[r2SCAN] ordered TlIn0.25Ga0.75Se2 (P-42m): harmonic mean of the directional hole effective masses = 0.613 m0, mixing energy relative to TlInSe2 and TlGaSe2 in the I4/mcm structure = 3.989 meV per atom
[HSE06] CrPSe4 (C2/m), 2D sheet, 1 layer: ionization potential (IP) = 6.00 eV
[vdW-DF-cx] B2 TiRu (Pm-3m), (110) slab, 12.9 Å film: average DOS within approximately ±0.2 eV of the Fermi level = 0.631 states/eV per atom
[HSE06@PBE] Janus SnSSe, 2D sheet, 3 layers: calculated lowest direct band-gap energy E_dir = 1.683 eV
[LDA] indium monotelluride, (110) slab, about 13 Å thick, with Pb for the outermost In: average DOS within approximately ±0.2 eV of the Fermi level = 0.343 states/eV per atom
[PBE] ordered Hf0.5Ti0.5O2 (P21/c): heat of formation = -3.28 eV/atom; vs experimental value: HfTiO4 (orthorhombic alpha-PbO2 type, disordered, Pbcn): formation enthalpy -2034 kJ/mol (powder, 298 K, oxide-melt solution calorimetry with tabulated oxide enthalpies)
[vdW-DF] In2Ga3AlSb5As (Cm) (remark: doubtful: it includes the strain energy of another functional's geometry): mixing energy relative to In2Ga3AlAs6 and In2Ga3AlSb6 in the Cm structure = 13.06 meV per atom
[Tersoff (force field)] silicon carbide (Pmma), (100) slab, 7.5 Å film: γ_surf = 0.90 J m⁻²; vs experimental value: SiC (phase not stated): mean surface energy 2.8 J/m² (ceramic)
[r2SCAN+SOC] cubic zirconium mononitride, Nb at the Zr position, 1 in 16 (remark: doubtful): average DOS within approximately ±0.4 eV of the Fermi level = 0.309 states/eV per atom
[EAM (force field)] PtCu2Al2 (C2/m), (001) slab, 8.9 Å film: γ_surf = 1.69 J m⁻²
[SCAN] TiO2-II (Pbcn) (remark: doubtful: it includes the strain energy of another functional's geometry): heat of formation = -3.40 eV/atom; vs experimental value: TiO2 (phase not stated): formation enthalpy -939.7 kJ/mol (298.15 K)
[PBE] ordered HgTe0.25Se0.75 (P-43m) (remark: doubtful: it includes the strain energy of another functional's geometry): mixing energy relative to HgTe and HgSe in the F-43m structure = 7.730 meV per atom
[PBE] MgHg3Zn2S6 (P3m1), neutral S interstitial, 36-atom cell: maximum host-atom displacement = 1.099 Å
[PBEsol] KLi2PS4 (I-42m), (100) slab, 9.8 Å film: ionization potential (IP) = 5.63 eV
[PBE+D3(BJ)] ordered Hf0.5Zr0.5S2 (C2/m), 2D sheet, 2 layers: E_vac − E_CBM = 5.31 eV
[PBEsol] Hg3S2Se (Cm), (010) slab, 19.0 Å film: mean nearest-neighbour distance = 2.530 Å, slab thickness d between the centres of the outermost atoms = 17.45 Å, shortest interatomic contact = 2.466 Å
[LDA] hcp Co (P63/mmc), (0001) surface, 4.0 Å film (remark: doubtful: it includes the strain energy of another functional's geometry): γ_surf = 3.56 J m⁻²; vs experimental value: Co (β (HCP), P63/mmc): mean surface energy 2.1 J/m²
[r2SCAN] epsilon-iron monosilicide (P213) (remark: doubtful): heat of formation = -0.28 eV/atom; vs experimental value: formation enthalpy -19.2 kcal/mol (FeSi type)
[PBEsol] PdSeS (Pca21), (100) slab, 5.8 Å film: E_vac − E_CBM = 4.70 eV
[PBEsol] In4GaPAs4 (I-4m2), (100) surface, 8.4 Å film: E_vac − E_CBM = 4.06 eV
[PBEsol] thortveitite-type yttrium pyrosilicate, (110) slab, 5.4 Å film: ionization potential (IP) = 6.06 eV
[PBE] MoSeTe (P63mc), 2D sheet, 2 layers (remark: doubtful): E_vac − E_CBM = 3.44 eV
[PBEsol] GaVC2 (R3m), Ge at the vanadium position, 1 in 7 (remark: doubtful: it includes the strain energy of another functional's geometry): substitution energy = 1.91 eV
[LDA] Sc2AgGeN4 (P-6m2), Mo at the Sc position, 1 in 8: average DOS within approximately ±0.4 eV of the Fermi level = 0.110 states/eV per atom
[PBE] MgCu2TiO4 (C2/m) (remark: without LO-TO splitting): highest-frequency Γ mode without LO–TO splitting = 685 cm⁻¹
[HSE06@PBE] ordered GeS0.5Se0.5 (Pmn21), neutral antisite S on the Se sublattice, 32-atom cell: calculated max. energy gap near EF = 1.376 eV, calculated HOMO-LUMO energy gap ΔEHL = 1.376 eV; vs experimental value: undoped GeS0.5Se0.5 (alloy, Pnma): band gap 1.38 eV (polarised absorption and photoreflectance)
[PBEsol] zinc tin arsenide (R3m), neutral antisite Zn on the As sublattice (next to 1 Sn and 3 Zn), 28-atom cell, from the pure elements: ΔEf = 1.80 eV
[PBEsol+D3(BJ)] gallium(II) sulfide (R-3m), 2D sheet, 2 layers: ionization potential (IP) = 5.94 eV; vs experimental value: GaS (P63/mmc): ionisation energy 6.5 eV (ultraviolet photoemission in ultrahigh vacuum)
[HSE06@PBE] Bi2Te2S (R3m), 2D sheet, 2 layers (remark: doubtful): E_vac − E_CBM = 3.91 eV
[r2SCAN] TaWN2 (P-6m2), (11-20) surface, 8.7 Å film: WF = 4.60 eV
[revPBE] ScSb3Se2Te4, neutral vacant Sb site (site 3 of 3) in a sheet, 20-atom cell (remark: doubtful: the cell, or its vacuum, may be too small for this result): net magnetic moment of the simulation cell (spin only) = 1 Bohr magnetons, largest atomic spin magnetic moment = 0.480 Bohr magnetons
[LDA] ordered MoSe1.75S0.25 (R3m), 2D sheet, 2 layers (remark: doubtful): ionization potential (IP) = 5.37 eV